DFT results

Y2O3 in R-3c, -0.75% biaxial strain in the (0001) plane by DFT-PBE (remark: doubtful) → hole mass (harmonic mean over directions) 1.990 m_e
CO₂ (carbon dioxide) in No. 119 by r2SCAN+D3(BJ) → hole mass (harmonic mean over directions) 2.148 m_e
As₂S₃ (arsenic trisulfide) in No. 2 by DFT (LDA) → hole mass (harmonic mean over directions) 1.153 m_e
YScGaN₃ in No. 156 by DFT-PBEsol → hole mass (harmonic mean over directions) 0.615 m_e, shear modulus (Hill average) 79.99 GPa, Young's modulus (Hill average) 211.1 GPa, elastic constant C11 347.1 GPa, elastic constant C12 140.1 GPa
rutile germanium dioxide in No. 136, at 8 gigapascals by BLYP+D3 → hole mass (harmonic mean over directions) 1.341 m_e, elastic constant C11 187.7 GPa, elastic constant C12 302.2 GPa, elastic constant C13 165.1 GPa, elastic constant C33 507.8 GPa; vs measured: GeO2 (P42/mnm) at ambient pressure: C12 = 188.2 GPa (single crystal, ultrasonics), C13 = 187.4 GPa (single crystal, ultrasonics); GeO2 (rutile structure, P42/mnm) at ambient pressure: C11 = 337.2 GPa (298 K), C33 = 599.4 GPa (298 K)
Cu₂InGaO₄ in No. 10, -2% strain applied along the [100] axis by PBEsol+D3(BJ) (remark: doubtful) → hole mass (harmonic mean over directions) 1.057 m_e
Mo₂SSe₃ in No. 31, (001) in-plane biaxial strain of -2.4%, no out-of-plane cell relaxation by optB88-vdW → hole mass (harmonic mean over directions) 1.009 m_e
PX-phase lead titanate, ε_biax = +2% in the (110) plane by DFT-r2SCAN → hole mass (harmonic mean over directions) 1.095 m_e
BN (boron nitride) in No. 216 by DFT-PBE → hole mass (harmonic mean over directions) 0.525 m_e
B₃N₂P in No. 44, +0.8% strain applied along the [100] axis by mBJ (remark: doubtful) → hole mass (harmonic mean over directions) 0.446 m_e
KAs₄O₆I in No. 191, (0001) in-plane biaxial strain of +1.5%, no out-of-plane cell relaxation by DFT-PBEsol → hole mass (harmonic mean over directions) 0.899 m_e, energy relative to the unstrained cell 4.641 meV/atom, mean in-plane stress, positive in tension 2.736 GPa
BAl₃P₂As₂ in No. 156 by optB88-vdW → hole mass (harmonic mean over directions) 0.281 m_e, shear modulus (Hill average) 50.21 GPa, Young's modulus (Hill average) 125.0 GPa, elastic constant C11 149.4 GPa, elastic constant C12 48.08 GPa
Sn₄S₃Se₅ in No. 8, ε_biax = +2% in the (100) plane by PBEsol+D3(BJ) → hole mass (harmonic mean over directions) 0.675 m_e
TiO2(B) in C2/m, +0.8% biaxial strain in the (001) plane by AM05 (remark: doubtful) → hole mass (harmonic mean over directions) 3.793 m_e; vs measured: unstrained TiO2 (anatase, I41/amd): hole mass = 0.8 m_e (298 K)
Pb₄SSe₂Te in No. 25 by DFT-r2SCAN (remark: doubtful) → hole mass (harmonic mean over directions) 0.120 m_e
Pb₂AlBiO₆ in No. 225, at 8 gigapascals by revPBE → hole mass (harmonic mean over directions) 0.811 m_e
calcite-type lutetium borate, ε_biax = +2% in the (0001) plane by r2SCAN+D3(BJ) → hole mass (harmonic mean over directions) 1.363 m_e
YTaO₄ (yttrium tantalate) in No. 119, in the ScTaO₄ lattice by vdW-DF2 → hole mass (harmonic mean over directions) 2.304 m_e
BaCaF₄ in No. 166 by DFT-PBE → hole mass (harmonic mean over directions) 3.707 m_e
beta-beryllium oxide by RPBE → hole mass (harmonic mean over directions) 1.251 m_e
Sn4S5Se3 in R3m by DFT-PBE (remark: doubtful) → hole mass (harmonic mean over directions) 1.178 m_e
Cd3MgTe2Se2 in Pm by DFT-PBEsol → hole mass (harmonic mean over directions) 0.216 m_e
Pb₂SSe in No. 115 by DFT-PBEsol (remark: doubtful: the gap is so narrow that the bands may be inverted) → hole mass (harmonic mean over directions) 0.557 m_e
YSc3InN5 in Imm2 by DFT-PBE → hole mass (harmonic mean over directions) 0.453 m_e